DFT results

CsCl-type KBr
functional: HSE06@PBE
theoretical largest energy gap near the Fermi level: 5.110 eV
theoretical occupied-unoccupied gap: 5.110 eV
experiment: KBr (NaCl structure, Fm-3m): band gap = 7.5 eV (approximate value)

MgZnO2 in Pmn21, neutral Mg vacancy, under +0.8% of biaxial strain in the (001) plane ({0001} on the underlying hexagonal axes), 32-atom cell
functional: DFT (PBEsol)
theoretical largest energy gap near the Fermi level: 1.878 eV
theoretical occupied-unoccupied gap: 0.000 eV
experiment: Mg0.5Zn0.5O (alloy): band gap = 4.5 eV (film, metastable solid solution)

InGaZnO4 in R3m, neutral O interstitial, 28-atom cell
functional: WC
theoretical largest energy gap near the Fermi level: 0.612 eV
theoretical occupied-unoccupied gap: 0.612 eV
experiment: undoped InGaZnO4 (R-3m): band gap = 3.5 eV (single crystal)

CrPS4 in C2/m, neutral point defect P_Cr, 36-atom supercell
functional: rVV10
theoretical largest energy gap near the Fermi level: 0.502 eV
theoretical occupied-unoccupied gap: 0.502 eV
experiment: undoped CrPS4 (C2/m): optical gap = 1.4 eV (optical absorption edge)

ordered Al0.75In0.25N in Pm-3m
functional: HSEsol
theoretical largest energy gap near the Fermi level: 3.301 eV
theoretical occupied-unoccupied gap: 3.301 eV

InCl in Cmcm, neutral In vacancy, 24-atom cell
functional: r2SCAN meta-GGA
theoretical largest energy gap near the Fermi level: 1.754 eV
theoretical occupied-unoccupied gap: 0.000 eV

NaFeO2 in C2/m
functional: r2SCAN meta-GGA
theoretical largest energy gap near the Fermi level: 0.996 eV
theoretical occupied-unoccupied gap: 0.996 eV

smithsonite (ZnCO3), point defect Ga_Zn, site fraction 1/8
functional: DFT-LDA
theoretical largest energy gap near the Fermi level: 2.692 eV
theoretical occupied-unoccupied gap: 0.000 eV

HfSSe in P3m1
functional: DFT (PBE)
theoretical largest energy gap near the Fermi level: 0.296 eV
theoretical occupied-unoccupied gap: 0.296 eV

Si5C3Ge2 in C2, neutral C-on-Ge antisite, 30-atom cell
functional: HSE06@PBE
theoretical largest energy gap near the Fermi level: 1.139 eV
theoretical occupied-unoccupied gap: 1.139 eV

WMoSe2Te2 in P3m1, neutral point defect Mo_W, +2.25% biaxial strain in the (0001) plane, 24-atom supercell
functional: r2SCAN+rVV10
theoretical largest energy gap near the Fermi level: 0.757 eV
theoretical occupied-unoccupied gap: 0.757 eV

WMoSe3Te in P3m1
functional: PBE+D3(BJ)
theoretical largest energy gap near the Fermi level: 0.642 eV
theoretical occupied-unoccupied gap: 0.642 eV